First-principles data

HfOCl2 in Immm | DFT-HSE06 | calculated least direct gap 3.95 eV
TlAcSe2 in I41/amd | DFT-r2SCAN | electronic permittivity 7.22 | lowest optical vibration at Γ 28 cm⁻¹ | top vibration frequency 176 cm⁻¹
SrAu2Si2 in I4/mmm | linear response in r²SCAN | electron-phonon coupling λ 0.48
PdInGaTe4 in I-4 | r²SCAN+rVV10 (remark: without LO-TO splitting) | top optical phonon 216 cm⁻¹
BaC2 in R-3m | r²SCAN+rVV10 | volume 23 Å³ per atom
TaAlB4 in P6/mmm | DFT-r2SCAN | spin polarisation of the current, negative for the minority spin 0.0 % | lowest plasma frequency of any direction 4.29 eV | highest plasma frequency of any direction 5.20 eV | resistivity times mean free path 18.0 10⁻¹⁶ Ω m² | resistivity times mean free path, along the best axis 16.4 10⁻¹⁶ Ω m² | resistivity times mean free path, along the worst axis 22.7 10⁻¹⁶ Ω m²
Cd2As3I in C2/c | DFT-r2SCAN | electronic permittivity 10.16
Cs2CaF4 in I4/mmm | DFT-r2SCAN (remark: without LO-TO splitting) | top optical phonon 392 cm⁻¹
D022 TaNi3 in I4/mmm | DFT-r2SCAN | volume 12 Å³ per atom [experiment: volume 12.26 Å³/atom (diffraction)]
chalcopyrite In0.5Ga0.5P in I-42d, gap: HSE06, wavelength: 1550, thickness: 500 | PBE with spin-orbit coupling, by independent particles and with the shift to HSE06's gap, where absorption reaches 1 per μm | photon energy at which absorption reaches 1 per μm with spin-orbit coupling 2.07 eV
HfO2 in C2/m | DFT-HSE06 | calculated band gap 6.6 eV [experiment: HfO2 (phase not stated): band gap 6.0 eV (gate dielectric)]
KBiS2 in R-3m | DFT-r2SCAN | calculated band gap 1.8 eV [experiment: band gap 1.55 eV (powder, diffuse reflectance)]
LiCaSBr in P4/nmm | DFT-r2SCAN | volume 22 Å³ per atom
Y2HS2 in P6_3/mmc | r²SCAN+rVV10 | net moment 0.0 μB per atom
ZrOsSn in P-62m, element: Sn | PBEsol, harmonic | lowest optical phonon at Γ (negative if imaginary) by PBEsol 88 cm⁻¹ | highest phonon at Γ without the LO shift by PBEsol 234 cm⁻¹ | lowest phonon among the waves that double the cell (negative if imaginary) by PBEsol 27 cm⁻¹ | most imaginary phonon (negative, or 0 if there is none) by PBEsol 0 cm⁻¹ | top of the phonon spectrum by PBEsol 251 cm⁻¹ | mean phonon frequency by PBEsol 146 cm⁻¹
YZnSbTe in P3m1 | r²SCAN+rVV10 | net moment 0.0 μB per atom